monoclinic V2O5 (vanadia) (space group P2_1/c, #14) / r2SCAN+D3(BJ) / a: 5.112 Å / b lattice parameter: 5.394 Å / c: 8.009 Å / density ρ: 3.023 g/cm^3 / mean nearest-neighbour distance: 1.656 Å / conventional unit-cell parameter β: 115.2 degrees [measured: V2O5 (rhombic, Pmmn): density 3.357 g/cm³ (291 K)]
Sc6ZnSe5 (space group C2/m) / DFT-LDA / N(E) within ~0.4 eV of E_F: 0.456 states/eV per atom
monoclinic SbP5 (space group P2_1/m, #11) / r2SCAN+SOC / N(E) within ~0.4 eV of E_F: 0.115 states/eV per atom
Mg3Pd, film with its surfaces parallel to the (11-20) planes, ≈12 Å thick, Mg → Cd substitution at the outermost Mg sites / rev-vdW-DF2 / calculated band-gap energy: 0.00 eV
tetragonal CoNiAu2Sn8 (space group I4/mmm, #139) / r²SCAN (remark: doubtful) / mixing energy relative to NiAuSn4 and CoAuSn4 in the P4/mmm structure: -1.588 meV/atom
orthorhombic Zr3AlS (space group Cmcm, #63) / AM05 / N(E) within ~0.4 eV of E_F: 0.698 states/eV per atom
cubic NiSn2 (space group Fm-3m, #225), neutral Sn on the Ni site (Sn_Ni), 24-atom supercell / r²SCAN / mean outward displacement of first-shell atoms from the defect site: 0.202 Å / maximum host-atom displacement Δr_max: 0.202 Å
Sb4O5Cl2 (space group P21/c), Te substituting for Cl, 1 in 8 / SevenNet-l3i5 (machine-learned potential) / ΔE_sub: 1.85 eV
monoclinic Pb2Ta2O7 (lead pyrotantalate) (space group C2/m, #12) / GGA-PBEsol / atomic volume: 18.0 Å3/atom
monoclinic PtNi2Ag3O6 (space group C2/m, #12), neutral vacancy on the Ag sublattice (V_Ag) (site 1 of 2), 36-atom supercell / GGA-PBEsol / N(E) within ~0.4 eV of E_F: 0.333 states/eV per atom / spin polarisation of the electronic states near the Fermi level: 71.31 % / net spin magnetic moment per cell: 7.94 μ_B / max. atomic spin moment m_s: 1.270 μ_B
wadsleyite (Mg2SiO4) (space group Imma), In substituting for Mg (site 1 of 3), 1 in 8 / MS-PBEl (remark: doubtful: it includes the strain energy of another functional's geometry) / ΔE_sub: 6.00 eV
tetragonal Ti2Bi (space group I4/mmm, #139), (100) slab, d_slab = 10.2 Å / HSE / calculated band-gap energy: 0.00 eV
monoclinic hafnium dioxide (space group P2_1/c, #14) / r²SCAN / atomic volume: 11.5 Å3/atom [measured: volume 11.53 Å³/atom (diffraction)]
tetragonal ScRuPtSn (space group I-4m2, #119), (100) slab, d_slab = 6.4 Å / r2SCAN+SOC / surface energy per unit area: 1.71 J/m^2
Ca2RhIn3 (space group R-3m) / OFR2 / N(E) within ~0.4 eV of E_F: 0.522 states/eV per atom
orthorhombic BiF2Cl (space group Cmcm, #63), (001) slab, d_slab = 7.2 Å / vdW-DF3-opt1 (remark: doubtful: it includes the strain energy of another functional's geometry) / surface energy per unit area: 0.44 J/m^2
trigonal Ba2MgSn6 (space group P-3m1, #164), (11-20) slab, d_slab = 13.9 Å / HSE / calculated band-gap energy: 0.00 eV
orthorhombic MnFe6CoB4 (space group Cmm2, #35), neutral Mn on the B site (Mn_B) (next to 2 B, 2 Co, 4 Fe and 2 Mn), relative to the pure elements, supercell of 36 atoms / r²SCAN (remark: doubtful) / energy of formation: 2.99 eV
hexagonal HfZrAsP (space group P6_3mc, #186), Cl-for-P substitution (Cl_P), 1/8 substitution / HSE / N(E) within ~0.4 eV of E_F: 0.258 states/eV per atom
tetragonal RbMoPO5Cl (space group P4/nmm, #129), (100) slab, d_slab = 6.5 Å / MACE-MPA-0 (machine-learned potential) / surface energy per unit area: 0.27 J/m^2
monoclinic LaAgSeTe (space group P2_1/c, #14), Co-for-Ag substitution (Co_Ag), with 25% cobalt / PBEsol+DMFT / maximum long-time d-shell magnetic moment in the paramagnetic phase: 1.934 μ_B / largest instantaneous d-electron local moment: 2.000 μ_B
HfTa5C6 (space group P4/mmm), neutral Hf-on-Ta antisite (site 2 of 3), 48-atom cell / r²SCAN / N(E) within ~0.4 eV of E_F: 0.278 states/eV per atom
monoclinic CoCu5Al4 (space group C2/m, #12) / r²SCAN / atomic volume: 13.4 Å3/atom
Al4PAs3 (space group I-42m), Sb substituting for P, 1 in 5 / HSE / ΔE_sub: 1.15 eV